| Compound | Space group | Case | Method | Remark | Result | measured |
|---|---|---|---|---|---|---|
| ordered Al$_{0.75}$Ga$_{0.25}$Sb | No. 215 | (001) in-plane biaxial strain of +2% | HSE06@PBE | - | calculated smallest valence-to-conduction band gap at the same k-point 1.081 eV | - |
| Ga6EuNa | #123 | - | MACE-MPA-0 (machine-learned potential) | - | cell volume per atom 20.6 Å3/atom | - |
| NiCuAl | P3m1 | - | EAM (force field) | doubtful: it relaxed to a cell whose proportions differ from the given one's by over 8% | frequency of the lowest Γ-point optical mode (negative values denote imaginary frequencies) 83.71 cm^-1 | - |
| Pt$_2$Si$_3$ | No. 194 | - | PBE | without LO-TO splitting | highest optical phonon frequency at Γ 331 cm^-1 | - |
| ordered Sn$_{0.25}$Si$_{0.75}$C | No. 215 | - | PBEsol | - | cell volume per atom 11.6 Å3/atom | - |
| ordered AgCl$_{0.75}$Br$_{0.25}$ | No. 123 | - | PW91 | doubtful: it includes the strain energy of another functional's geometry | heat of formation -0.49 eV per atom | - |
| Mg3Al2N4 | C2/c | +1.5% uniaxial strain along [001] | PBE+D3(BJ) | - | E(ε) − E(0) 0.974 meV per atom; uniaxial normal stress (compression negative) 2.041 GPa | - |
| ordered SrHf$_{0.5}$Zr$_{0.5}$O$_3$ | No. 87 | (001) in-plane biaxial strain of -0.8% | LDA | - | cell volume per atom 13.1 Å3/atom | - |
| PbHf3C3Sn | P3m1 | at 6 GPa | LAK | - | density of states within about 0.2 eV of the Fermi energy 0.179 states/eV per atom | - |
| TiGe | No. 216 | using the SnGe cell parameters | PBEsol | - | polycrystalline shear modulus in the Voigt-Reuss-Hill approximation 4.70 GPa; E$_{VRH}$ 13.41 GPa; elastic stiffness c11 34.54 GPa; elastic stiffness c12 28.01 GPa; elastic stiffness c44 6.00 GPa | - |
| Si2GeSn | P3m1 | - | PET-MAD-S 1.6 (machine-learned potential) | - | cell volume per atom 24.3 Å3/atom | - |
| CoSO$_4$ | No. 63 | (100) in-plane biaxial strain of -1.2% | SevenNet-0 (machine-learned potential) | - | E(ε) − E(0) 0.802 meV per atom; mean biaxial stress (tension positive) -0.953 GPa | - |
| CaCdCo$_4$O$_8$ | No. 216 | - | PBE | - | lattice parameter a 8.468 angstrom; mass density 5.646 g/cm³; mean distance to the closest neighbouring atom 1.976 angstrom; min. Co–1NN distance 1.939 angstrom; longest Co bond length in the first coordination shell 1.962 angstrom | - |
| wurtzite AlN | P63mc | - | PBEsol | - | isotropic aggregate V$_S$ 6.078 km/s; elastic-constant Debye temperature T$_D$ 918.9 K | transverse speed of sound = 6.396 km/s (single crystal, average of measured single-crystal elastic constants), Debye temperature = 950 K (wurtzite, 0 K, calorimetric) |
| ordered Hf$_{0.5}$Ti$_{0.5}$O$_2$ | No. 113 | uniaxial strain ε = +1% along [100] | B3LYP | - | calculated energy band gap 4.02 eV | Hf0.5Ti0.5O2 (orthorhombic, Pbcn): optical gap = 3.42 eV (nanostructure, nanocrystalline sputtered film, allowed indirect transition, optical transmission) |
| CeMg2Si2-type BaPd$_2$As$_2$ | - | - | LDA | doubtful: it includes the strain energy of another functional's geometry | heat of formation -0.76 eV per atom | - |
| ordered Mg$_{0.4}$Cd$_{0.2}$Hg$_{0.4}$Te | No. 119 | (110) in-plane biaxial strain of +3%, no out-of-plane cell relaxation | LDA | - | mean distance to the closest neighbouring atom 2.831 angstrom; min. Hg–1NN distance 2.844 angstrom; longest Hg bond length in the first coordination shell 2.847 angstrom | - |
| Cd$_6$ZnS$_7$ | No. 119 | - | PET-OMat-S+D3(BJ) (machine-learned potential) | - | elastic stiffness c44 26.30 GPa | - |
| MnZnS2 | Cm | - | PET-OMat-S (machine-learned potential) | - | cell volume per atom 21.2 Å3/atom | - |
| Li2CdSiO4 | C2221 | +0.5% uniaxial strain along [001] | PBE | - | lattice parameter a 7.477 angstrom; lattice parameter b 8.073 angstrom; cell length c 6.421 angstrom; mass density 3.743 g/cm³; mean distance to the closest neighbouring atom 1.802 angstrom; min. Cd–1NN distance 2.169 angstrom | - |
| YBiO$_4$ | No. 141 | - | PBE | - | conduction-band effective mass 0.23 m0 | - |
| ordered Ge$_{0.5}$Si$_{0.5}$P | No. 156 | at a pressure of 0.5 GPa | LDA | - | cell volume per atom 22.1 Å3/atom | - |
| δ2-MoN | - | uniaxial strain ε = -4.5% along [1$\bar{1}$00] | PBE | - | average transverse strain 1.147 % | - |
| HfZr3CN3 | Amm2 | -1.2% uniaxial strain along [001] | PET-OMat-S (machine-learned potential) | - | cell volume per atom 12.2 Å3/atom | - |